Calculated properties

With DFT-PBEsol, we obtain for Ca₂Au₂AsP (C2/m, #12) a calculated electronic band gap of 0.00 eV.

With r²SCANh, we obtain for MgZnO₂ (P4/mmm, #123) (uniaxial [110] strain of +1%) a calculated electronic band gap of 3.19 eV. In experiments on Mg0.5Zn0.5O (alloy), the band gap is 4.5 eV (film).

Calculations on Cs₂RbBi₃Te₂SSe₃ (P1, #1) with DFT (LDA) yield a calculated electronic band gap of 0.89 eV.

Calculations on RhPS (P213) (on the lattice of RhPSe) with DFT (r2SCAN) yield a calculated electronic band gap of 1.44 eV.

Calculations on CdZn₂S₃ (I4̄m2, #119) with evGW0@r²SCAN yield a calculated electronic band gap of 3.04 eV.

With DFT (r2SCAN), we obtain for BaPt₂Al₂ (I4/mmm, #139) (constrained to the BaPt₂Zn₂ lattice) a calculated electronic band gap of 0.00 eV.

With hybrid DFT (HSE06), we obtain for chalcopyrite CuBSe₂ a calculated electronic band gap of 2.42 eV.

With r²SCAN0, we obtain for Zn₂Cd₂SeTe₃ (C2, #5) (constrained to the Zn₂Cd₂STe₃ lattice) a calculated electronic band gap of 2.71 eV.

With DFT-PBEsol, we obtain for Ti₂ZnIn (P4/mmm, #123) a calculated electronic band gap of 0.00 eV.

With HSEsol, we obtain for B4 zinc oxide a calculated electronic band gap of 2.47 eV. In experiments on it, the band gap is 3.37 eV (powder, 10 K, photoluminescence).

Calculations on Ba₂Ca₂SbTe₂Cl (I4/mmm, #139) with AM05 yield a calculated electronic band gap of 0.66 eV.

Calculations on BaCd₂O₃ (P3̄m1, #164) with DD-r²SCANH yield a calculated electronic band gap of 2.57 eV.

Calculations on ZrPt3S4Se4 (P3m1) with HSE06+D3(BJ) yield a calculated electronic band gap of 0.76 eV.

Calculations on KTlAgTaSe4 (I222) with r²SCAN+D3(BJ)-ATM yield a calculated electronic band gap of 2.00 eV.

Calculations on Cd₂HgZnSe₄ (P4̄m2, #115) with hybrid DFT (HSE06) yield a calculated electronic band gap of 1.16 eV.

Calculations on GeSi₂ (P3m1, #156) (uniaxial [0001] strain of +1.2%) with hybrid DFT (HSE06) yield a calculated electronic band gap of 1.10 eV.

With AM05, we obtain for In2Ga3P3As2 (R3m) a calculated electronic band gap of 0.16 eV.

Calculations on Hg₆Se₅S (C2, #5) with rVV10 yield a calculated electronic band gap of 0.66 eV.

Calculations on TaWAs₂ (Imm2, #44) with hybrid DFT (HSE06) yield a calculated electronic band gap of 0.00 eV.

Calculations on Cs₃RbNa₂As₂ (P3m1, #156) with DFT (r2SCAN) yield a calculated electronic band gap of 0.61 eV.

With DFT (r2SCAN), we obtain for BaSrPd₂Si₂Ge₄ (Amm2, #38) a calculated electronic band gap of 0.00 eV.

Calculations on BaCa3Se4 (Pm-3m) with hybrid DFT (HSE06) yield a calculated electronic band gap of 2.90 eV.

Calculations on delafossite CuAlO2 (R-3m) (-0.8% uniaxial strain along [11-20]) with hybrid DFT (HSE06) yield a calculated electronic band gap of 3.49 eV.

Calculations on GeGa2Te4 (R-3m) with hybrid DFT (HSE06) yield a calculated electronic band gap of 0.00 eV.

Calculations on In₄AlSbP₄ (Imm2, #44) with HSE03 yield a calculated electronic band gap of 1.06 eV.

Calculations on Zr₂MoPd (P4/mmm, #123) with PBEsol+SOC yield a calculated electronic band gap of 0.00 eV.

Calculations on SrPt₃Ga₂ (P6/mmm, #191) with rSCAN yield a calculated electronic band gap of 0.00 eV.

With r²SCAN0, we obtain for zinc telluride (C2/m, #12) a calculated electronic band gap of 2.62 eV. When ZnTe (F-43m) is measured, the band gap is 2.26 eV (bulk).

With hybrid DFT (HSE06), we obtain for AgGaTe₂O₈ (C2/m, #12) (remark: doubtful: it relaxed to a cell whose proportions differ from the given one's by over 8%) a calculated electronic band gap of 2.12 eV.

With hybrid DFT (HSE06), we obtain for Al₅P₂As₃ (I4̄m2, #119) a calculated electronic band gap of 2.09 eV.

With rev-vdW-DF2, we obtain for SiGe₃ (R3m, #160) ((0001) plane strained biaxially by -1.5%) a calculated electronic band gap of 0.25 eV.

Calculations on Zr₂NbMo₅ (C2/m, #12) (constrained to the Ti₂NbMo₅ lattice) with hybrid DFT (HSE06) yield a calculated electronic band gap of 0.00 eV.